Simulation summary

formula & symmetry & case & functional & remark & result & expt. \\
\hline
ZrTiO4 & Pmc21 & - & DFT-r2SCAN & - & crystal density 3.030 g cm⁻³; mean distance to the closest neighbouring atom 1.897 Å; cell parameter a 3.865 Å; b 9.391 Å; cell parameter along the c axis 6.133 Å & ZrTiO4 (orthorhombic, Pbcn): density 5.06 g/cm³ \\
Sc$_{2}$CS & R3m, no. 160 & (0001) in-plane biaxial strain of +2%, no out-of-plane cell relaxation & DFT (LDA) & doubtful: the gap is so narrow that the bands may be crossed or inverted & calculated minimum vertical band gap 0.590 eV & - \\
GaTi$_{4}$C$_{2}$As & P$\bar{6}$m2, no. 187 & - & DFT-PBEsol & - & average volume per atom 13.1 Å^3/atom & - \\
ZrCd$_{2}$O$_{4}$ & Imma, no. 74 & cell parameters taken from Mg$_{2}$ZrO$_{4}$ & DFT-HSE06 & - & calculated minimum vertical band gap 4.006 eV & - \\
AlAgRbF$_{6}$ & C2, no. 5 & - & DFT-r2SCAN & - & average distance from the Al site to its 6 nearest neighbors 1.819 Å & - \\
Zn$_{5}$Ni$_{4}$Ir & P4/mmm, no. 123 & - & DFT-PBEsol & - & density of states N(E) averaged over approximately E$_{F}$ ± 0.2 eV 0.413 states/eV per atom & - \\
RuCo$_{2}$Ta & P4/mmm, no. 123 & - & DFT-r2SCAN & - & average volume per atom 12.7 Å^3/atom & - \\
Cd2Br3Cl3 & C2 & at 0.5 GPa & DFT-r2SCAN & - & frequency of the lowest Γ-point optical mode (negative values denote imaginary frequencies) 34.71 cm^-1; ⟨ε$_{∞}$⟩ 3.465; n$_{∞}$ (orientational average) 1.861 & - \\
PbSe$_{2}$ & I4/mcm, no. 140 & uniaxial [100] strain of +0.75% & optB88-vdW & - & average volume per atom 28.8 Å^3/atom & - \\
LiO & P$\bar{6}$2m, no. 189 & at p = 9 GPa & EV93 & - & calculated energy band gap 2.29 eV & LiO (P63/mmc) at ambient pressure: optical gap 3.0 eV (powder, 295 K, UV/Vis diffuse reflectance) \\
Be2PdO4 & Cmmm & - & SCAN+rVV10 & - & formation energy -1.51 eV/atom & - \\
YAuCuSi2 & I-4m2 & - & DFT-r2SCAN & - & average volume per atom 17.0 Å^3/atom & - \\
NiMo$_{3}$ & Pm$\bar{3}$n, no. 223 & - & MACE-MPA-0 (machine-learned potential) & - & average volume per atom 14.7 Å^3/atom & - \\
SiH3I & Pmn21 & - & CHGNet 0.3.0+D3(BJ) (machine-learned potential) & - & frequency of the lowest Γ-point optical mode (negative values denote imaginary frequencies) 13.65 cm^-1 & - \\
AgGaTe2 & I-42d & +3% biaxial strain in the (110) plane & rev-vdW-DF2 & - & average volume per atom 32.9 Å^3/atom & unstrained AgGaTe2 (I-42d): volume 29.51 Å³/atom (diffraction) \\
BaN$_{2}$ & I4/mmm, no. 139 & cell parameters taken from SrN$_{2}$ & DFT-HSE06 & - & density of states N(E) averaged over approximately E$_{F}$ ± 0.2 eV 0.368 states/eV per atom; mean Fermi velocity ⟨v$_{F}$⟩ 8.091 10⁵ m/s & - \\
ZnCd$_{5}$Te$_{2}$S$_{2}$Se$_{2}$ & Cm, no. 8 & - & PET-OMat-S (machine-learned potential) & - & polycrystalline shear modulus in the Voigt-Reuss-Hill approximation 16.04 GPa; Hill-averaged Young's modulus 42.92 GPa; highest Γ-point phonon frequency of the simulation cell 263.6 cm^-1; ΔH$_{mix}$ relative to Cd$_{5}$ZnS$_{4}$Se$_{2}$ (Cm) and Cd$_{5}$ZnTe$_{4}$Se$_{2}$ (Cm) 21.86 meV per atom; ν$_{H}$ 0.338; longitudinal acoustic velocity (polycrystalline average) 3.552 km/s & - \\
CdPb2SeTe2 & I-4m2 & - & PET-OMAD-S (machine-learned potential) & - & frequency of the lowest Γ-point optical mode (negative values denote imaginary frequencies) -34.84 cm^-1 & - \\
HfW3 & P4/mmm & - & DFT-PBEsol & - & calculated energy band gap 0.00 eV & - \\
Au & Cmcm, no. 63 & - & DFT-PBEsol & - & cell parameter a 2.867 Å; b 4.988 Å; cell parameter along the c axis 9.522 Å; crystal density 19.22 g cm⁻³; mean distance to the closest neighbouring atom 2.867 Å; average distance from Au to its 12 nearest neighbors 2.887 Å & Au (Fm-3m): density 19.32 g/cm³ (cast) \\
PbNi$_{4}$Sc & Cmmm, no. 65 & cell parameters taken from ScNi$_{4}$Ga & DFT-HSE06 & without LO-TO splitting & highest Γ-point phonon frequency 428 cm^-1 & - \\
Hf$_{4}$N$_{4}$AtBr$_{3}$ & Fmm2, no. 42 & - & HSE06+D3(BJ) & - & direction-averaged hole mass m$_{h}$ (harmonic mean) 0.460 m_e; polycrystalline shear modulus in the Voigt-Reuss-Hill approximation 33.31 GPa; Hill-averaged Young's modulus 81.23 GPa; highest Γ-point phonon frequency of the simulation cell 813.1 cm^-1; ΔH$_{mix}$ relative to HfNAt (Pmmn) and HfNBr (Pmmn) 0.969 meV per atom; ν$_{H}$ 0.219 & - \\
AlB2-type ScB$_{2}$ & - & (0001) plane strained biaxially by +1.6% & DFT-PBEsol & - & density of states N(E) averaged over approximately E$_{F}$ ± 0.2 eV 0.304 states/eV per atom; mean Fermi velocity ⟨v$_{F}$⟩ 6.045 10⁵ m/s; elastic strain energy 8.076 meV per atom; average in-plane stress (tensile positive) 8.144 GPa & - \\
Al$_{2}$CO & R$\bar{3}$m, no. 166 & (10$\bar{1}$0) plane strained biaxially by +1.5% & PET-OMat-S (machine-learned potential) & - & elastic strain energy 5.427 meV per atom; average in-plane stress (tensile positive) 5.490 GPa & - \\
tetragonal BrIK$_{4}$O & I4mm & - & DFT-PBEsol & - & electron effective mass 0.36 m_e & - \\
ZnLaSi & P6$_{3}$/mmc, no. 194 & - & optB86b-vdW & without LO-TO splitting & highest Γ-point phonon frequency 325 cm^-1 & - \\
AlMoFe & P$\bar{3}$m1, no. 164 & - & MACE-MPA-0 (machine-learned potential) & not the ground state & Debye temperature Θ$_{D}$ from the average sound velocity 387.5 K & - \\
VNi$_{2}$AgS$_{4}$ & P$\bar{4}$2m, no. 111 & uniaxial [110] strain of -1.2% & DFT-PBEsol & - & net magnetization 0.20 μB per atom & - \\
Li$_{2}$BaSiTe$_{3}$Se & Cm, no. 8 & - & DFT-HSE06 & - & average volume per atom 30.0 Å^3/atom & - \\
IrRu$_{3}$ & Pmm2, no. 25 & cell parameters taken from Ru$_{3}$Ni & DFT-r2SCAN & - & density of states N(E) averaged over approximately E$_{F}$ ± 0.2 eV 0.701 states/eV per atom; mean Fermi velocity ⟨v$_{F}$⟩ 6.560 10⁵ m/s; Drude plasma energy ħω_p averaged over directions 8.753 eV; ρ × λ (directional average) 4.827 10⁻¹⁶ Ω m² & - \\
PtS & P4$_{2}$/m, no. 84 & -4.5% [110] uniaxial strain, lateral dimensions fixed & DFT-r2SCAN & - & calculated minimum vertical band gap 0.539 eV & unstrained PtS (P42/mmc): optical gap 0.8 eV (298 K) \\
Mg2Zn2S3Se & Pm & -0.8% uniaxial strain along [010] & DFT-PBEsol & - & average volume per atom 21.6 Å^3/atom & - \\